Crystal  Symmetry  System  Theory  Remark  Result  observed
RbMgBi  P4/nmm  -  OFR2  -  cell volume per atom 34.7 Å3/atom  -
ScHfCu(1 1 0)  #107  8.9 Å film  r2SCAN  -  workfunction 3.38 eV  -
chalcopyrite ZnSnP2  I-42d  -  WC  -  calculated largest spacing between adjacent energy levels near the Fermi level 0.718 eV; calculated energy gap between occupied and unoccupied states 0.718 eV  band gap = 1.45 eV (chalcopyrite)
tetragonal SrRuO3  #140  -  r2SCAN+rVV10  -  density of states N(E) averaged over approximately EF ± 0.4 eV 0.291 states/eV per atom; spin polarization near EF -78.51 %; max. atomic spin moment ms 1.243 Bohr magnetons  SrRuO3 (Pnma): ordered moment = 1.4 μB (for Ru, at a low temperature, by neutron diffraction, on a powder)
SrMn2F6  P-31m  (10-11) surface, 7.0 Å film  HSE06  -  IP 6.42 eV  -
As2Se3  C2/m  W substituting for As (3-fold site), 1 in 12  LDA  doubtful: it includes the strain energy of another functional's geometry  substitutional energy 1.71 eV  -
VAu3  P4/nmm  (100) surface, 9.3 Å film  r2SCAN  -  mean nearest-neighbour distance 2.629 Å; distance between the top and bottom atomic planes of the slab 7.917 Å; separation of the closest pair of atoms 2.196 Å  -
V2Te  #129  substitutional sulfur impurity at the tellurium site, 1 in 8  r2SCAN+D3(BJ)  -  substitutional energy -1.66 eV  -
ScCu5Ga7  #5  neutral missing gallium atom (next to 6 Cu, 7 Ga and 1 Sc), 26-atom cell, from the pure elements  r2SCAN+D3(BJ)-ATM  doubtful: it includes the strain energy of another functional's geometry  formation energy 1.35 eV  -
Zr2In  #12  -  MACE-MPA-0 (machine-learned potential)  -  softest optical mode frequency at q = 0 (negative if unstable) 79.84 cm^-1  -
La6AgGa  #139  -  HSEsol  -  density of states N(E) averaged over approximately EF ± 0.2 eV 0.972 states/eV per atom  -
Pd2Zn5  -  (100)-oriented film, about 13 Å thick  r2SCAN  -  density of states N(E) averaged over approximately EF ± 0.2 eV 0.344 states/eV per atom  -
HCoOCl(11-20)  #186  4.9 Å film  PBEsol  -  calculated energy band gap 0.28 eV  -
Y3Ga  #65  -  HSE06  -  bulk modulus K 50 GPa  -
K2MoO2S2  C2/c  (001) surface, 12.3 Å film  WC  -  calculated energy band gap 2.32 eV  -
Mg2FeRh4Ge  P4/mmm  -  r2SCAN  -  unit-cell edge length a 4.276 Å; unit cell dimension c 6.060 Å  -
HfZrCoNi  Amm2  (110) surface, 3.8 Å film  vdW-DF2  -  density of states N(E) averaged over approximately EF ± 0.2 eV 1.024 states/eV per atom  -
A15 V3Pd  #223  substitutional calcium impurity at the vanadium site, 1 in 24  r2SCAN+SOC  -  density of states N(E) averaged over approximately EF ± 0.4 eV 1.164 states/eV per atom  -
Nb6RhAu  #200  substitutional hafnium impurity at the niobium site, 1 in 24  OFR2  doubtful: it includes the strain energy of another functional's geometry  substitutional energy -0.32 eV  -
MgYPd4Sn2  R-3m  (11-20) surface, 11.5 Å film  HSE06  -  calculated energy band gap 0.00 eV  -
SrMgAgZn(11-20)  #160  9.3 Å film  WC  doubtful: it includes the strain energy of another functional's geometry  surface energy σ 0.94 J/m²  -
K2Li2ThS4  #12  -  PET-MAD-S 1.6 (machine-learned potential)  -  arithmetic mean of the Voigt and Reuss shear moduli 15.76 GPa; E_VRH 40.92 GPa; isotropic Poisson ratio (VRH) 0.299; longitudinal wave speed cL in a polycrystal 4.008 km/s; vt (polycrystal) 2.148 km/s; ΘD (elastic) 246.1 K  -
Cd3Hg2S4Se  #22  substitutional aluminum impurity at the cadmium site (site 2 of 2), 1 in 9  HSE06  -  calculated largest spacing between adjacent energy levels near the Fermi level 0.888 eV; calculated energy gap between occupied and unoccupied states 0.000 eV  -
Fe6Ge2P  #189  -  PBEsol  -  E_f -0.29 eV atom⁻¹  -